compound; symmetry; case; theory; remark; result; experiment
HfPtPd2Ge2; P2/m, #10; +1.2% shear, axes [100] and [010]; PET-OMAD-S (machine-learned potential); -; "energy difference ΔE with respect to the unstrained lattice 0.326 meV atom⁻¹; shear component of the stress tensor 0.539 GPa"; -
TaRuIrCo; Pmmm, #47; -1.5% biaxial strain parallel to (100), zero out-of-plane strain; PET-OMat-S (machine-learned potential); -; "energy difference ΔE with respect to the unstrained lattice 11.87 meV atom⁻¹; average in-plane stress (σ_xx + σ_yy)/2 (tensile > 0) -9.372 GPa"; -
TaW; Cmmm, #65; -; DFT (LDA); -; "a-axis length 3.183 Å; b lattice parameter 4.540 Å; lattice parameter c 4.465 Å; ρ_calc 18.78 g/cm³; average nearest-neighbor distance 2.742 Å"; -
BaSnHfZrO6; R3m, #160; -; DFT-PBE; -; "ρ_calc 6.868 g/cm³; average nearest-neighbor distance 2.169 Å; a-axis length 5.946 Å; lattice parameter c 14.73 Å; average Ba-site bond length (3 nearest neighbors) 2.836 Å"; -
TaNb3As2N2; Pmm2, #25; -; SevenNet-l3i5 (machine-learned potential); "doubtful: it relaxed to a cell whose proportions differ from the given one's by over 8%; without LO-TO splitting"; maximum zone-center phonon frequency (no LO-TO splitting) 472 cm^-1; -
SiGeO4; Cmmm, #65; -; SCAN; -; calculated band gap 3.78 eV; -
HfZr3N4; P-3m1, #164; P-3m1 ordered phase, 12% dissimilar pairs; DFT (LDA); -; calculated band gap 0.00 eV; -
SnGe; R-3m, #166; (0001) in-plane biaxial strain of +1%; revTPSS; -; mean atomic volume 29.6 Å^3/atom; -
In7GaAs6Sb2; Pm, #6; -; PET-OMat-S (machine-learned potential); -; formation energy from the elements -0.20 eV atom⁻¹; -
4H-SiC; P63mc, #186; input structure in space group P63mc; PET-OMat-S (machine-learned potential); -; "G_VRH 185.2 GPa; modulus of elasticity (Hill average) 430.6 GPa; elastic modulus C11 484.9 GPa; elastic modulus C12 105.2 GPa; elastic modulus C13 49.50 GPa; elastic modulus C33 537.1 GPa"; "Young's modulus 480 GPa (4H, single crystal, 298 K, p-type layer, doubly-clamped beams, resonant beam frequency), C11 507 GPa (4H, single crystal, Brillouin scattering), C12 95 GPa (hexagonal (4H, 6H), single crystal, one value given for both 4H and 6H), C13 52 GPa (4H, 300 K), C33 553 GPa (4H, 300 K); SiC (alpha, P63mc): shear modulus 178 GPa (ceramic, 298 K, sintered, >98 wt% SiC, bulk density 3.14-3.18 g/cm3)"
hexagonal InN; -; -; GFN1-xTB (tight binding); -; mean atomic volume 17.4 Å^3/atom; volume 15.39 Å³/atom (diffraction)
rutile MoO2; P42/mnm; -; PBE+D3(BJ)-ATM; -; mean atomic volume 11.5 Å^3/atom; volume 11.02 Å³/atom (diffraction)
AlGa2PAs2; Imm2, #44; -; DFT-PBEsol; -; "G_VRH 43.82 GPa; modulus of elasticity (Hill average) 109.7 GPa; Voigt-Reuss-Hill Poisson ratio ν_VRH 0.252; empirical-model Hv 6.617 GPa; v_L (polycrystal) 5.537 km/s"; -
Mn2AlSn2; Cmce, #64; -; DFT-PBE; -; largest atomic spin magnetic moment 2.510 μ_B; -
AlSb; Cmcm, #63; -; DFT-PBEsol; -; largest Sb–ligand distance in the first coordination shell 2.846 Å; -
HgSbSeS2; -; 2D form, biaxial strain ε_∥ = +0.8%; HSE06@PBE; -; calculated min. direct gap 1.938 eV; -
WAg3; I4/mmm, #139; -; revTPSS; doubtful: it includes the strain energy of another functional's geometry; formation energy from the elements 0.85 eV atom⁻¹; -
Nd2PdO4; I4/mmm, #139; -; AM05+U; -; largest atomic spin magnetic moment 2.878 μ_B; -
SnO2; P42/nmc, #137; -; GW (G0W0@PBE); -; calculated band gap 1.95 eV; SnO2 (P42/mnm): band gap 3.5 eV (approximate)
Cd4S2SeTe; Cm; -; DFT-PBEsol; -; average electron effective mass 0.07 m₀; -
TaVNb2O10; Cm, #8; under 5 GPa pressure; vdW-DF-cx; doubtful: the cells may differ in a second way, such as a distortion that only some of them made, so their differences needn't come from the stated change; average electron effective mass 0.90 m₀; -
Al4P3N; P-43m, #215; -; DFT-PBE; doubtful; "average high-frequency dielectric constant 8.539; directionally averaged long-wavelength refractive index 2.922"; -
NbHfS4; P2/m, #10; under 1 GPa pressure; PBE+D3(BJ); -; mean atomic volume 19.3 Å^3/atom; -
Ti3Nb3Al2C4; P3m1, #156; -; PET-MAD-S 1.6 (machine-learned potential); -; formation energy from the elements -0.83 eV atom⁻¹; -
Hf2TiSe6; R-3, #148; uniaxial strain ∥ [11-20]: +2.4%, transverse dimensions constant; PBE+D3(BJ); -; "average nearest-neighbor distance 2.603 Å; minimum first-shell distance around Ti 2.583 Å; largest Ti–ligand distance in the first coordination shell 2.599 Å"; -
KLi2AsO4; I-42m, #121; -; DFT-PBEsol; doubtful; orientationally averaged effective hole mass (harmonic average) 2.816 m₀; -
SiO2; Ima2, #46; -; DFT-PBEsol; -; "a-axis length 9.831 Å; b lattice parameter 8.637 Å; lattice parameter c 5.147 Å; ρ_calc 1.826 g/cm³; average nearest-neighbor distance 1.615 Å; minimum first-shell distance around O 1.609 Å"; SiO2 (hexagonal quartz-like): density 2.65 g/cm³
Ba2TiSi2O8; P4bm, #100; (001) in-plane biaxial strain of +4.5%; DFT-r2SCAN; -; "a-axis length 8.936 Å; lattice parameter c 4.983 Å; ρ_calc 4.229 g/cm³; average nearest-neighbor distance 1.810 Å; minimum first-shell distance around Ti 1.681 Å; largest Ti–ligand distance in the first coordination shell 1.681 Å"; unstrained Ba2TiSi2O8 (fresnoite, P4bm): a = 8.542, c = 5.22 Å (ceramic, 298 K, Rietveld powder XRD), density 4.45 g/cm³ (single crystal, synthetic)
HgZn4S3Se2; Cm; -; Stillinger-Weber (force field); -; lowest zone-center optical phonon frequency (negative if imaginary) 38.59 cm^-1; -
GeSi5C6; P3m1, #156; ε_[11-20] = +3%, uniaxial; DFT-PBEsol; -; mean transverse normal strain -0.472 %; -
NiAs-type SnCu; P63/mmc; -0.5% uniaxial strain along [0001]; DFT (LDA); -; calculated band gap 0.00 eV; -
Sb2Te3; -; 2D form, biaxial strain ε_∥ = +1.5%; DFT-PBE; -; calculated band gap 0.58 eV; -